Calculations on the (11-20) facet of AlAs3In4N2 (#160) (3.9 Å thin film) with HSE yield a calculated electronic band gap of 2.45 eV. With HSE, we obtain for the (110) facet of C2Hf3N3Zr2 (#107) (9.1 Å thin film) a calculated electronic band gap of 0.00 eV. With GGA-PBEsol, we obtain for the (010) facet of HgIn4Te3 (#13) (8.7 Å thin film) a calculated electronic band gap of 0.00 eV. Calculations on the (111) facet of NiRh3 (#221) (8.6 Å thin film) with r²SCAN yield a calculated electronic band gap of 0.00 eV. Calculations on MoP2 (Cmc21) with GGA-PBEsol yield a calculated electronic band gap of 0.00 eV. In experiments on it, the band gap is 0 eV (orthorhombic Cmc21, metallic, no gap). With HISS, we obtain for the (100) surface of RaBe2P2 (I4/mmm) (11.3 Å film) a calculated electronic band gap of 1.17 eV. Calculations on the (010) facet of O5Sc6 (#12) (9.4 Å thin film) with HSE yield a calculated electronic band gap of 0.00 eV. With GGA-PBEsol, we obtain for iron disilicide (#136) a calculated electronic band gap of 0.24 eV. Measurements on FeSi2 (β, Cmce) find a band gap of 0.85 eV (direct, approximate). With HSE12s, we obtain for the (100) facet of CoV7 (#139) (10.3 Å thin film) a calculated electronic band gap of 0.00 eV. With HISS, we obtain for the (010) facet of magnesium cyanamide (#62) (8.1 Å thin film) a calculated electronic band gap of 5.19 eV. With r²SCAN, we obtain for AsHfMgPt2Sb (#43) a calculated electronic band gap of 0.00 eV. Calculations on Al4B4NiOs (#83) with GGA-PBEsol yield a calculated electronic band gap of 0.00 eV.